optB88-vdW gives RbNa2CuO2 (Pnnm) (remark: doubtful: it includes the strain energy of another functional's geometry) a heat of formation of -1.33 eV/atom.

r2SCAN-L predicts that Rh₅Mo₃ (Amm2) has a heat of formation of -0.20 eV/atom.

DFT (LDA) gives GaIn₆NAs₆ (R3m) (remark: doubtful: it includes the strain energy of another functional's geometry) a heat of formation of -0.09 eV/atom.

PET-OMAD-S (machine-learned potential) gives MgCd₅S₄Te₂ (Pmm2) a heat of formation of -0.62 eV/atom.

RPA@r2SCAN gives SiC (P6₃/mmc) a heat of formation of 0.52 eV/atom. Experimentally, SiC (F-43m) has a formation enthalpy of -73.1 kJ/mol, or -0.379 eV per atom (give or take 0.033, at 298 K).

DFT-HSE06 gives NbTa₂GeSi₅ (C2) (remark: doubtful: it includes the strain energy of another functional's geometry) a heat of formation of -0.52 eV/atom.

RPA@r2SCAN gives PbBaF₄ (P4/mmm) (remark: doubtful: it includes the strain energy of another functional's geometry) a heat of formation of -3.27 eV/atom.

DFT-r2SCAN gives C₂GeSi₉ (P3m1) a heat of formation of 0.30 eV/atom.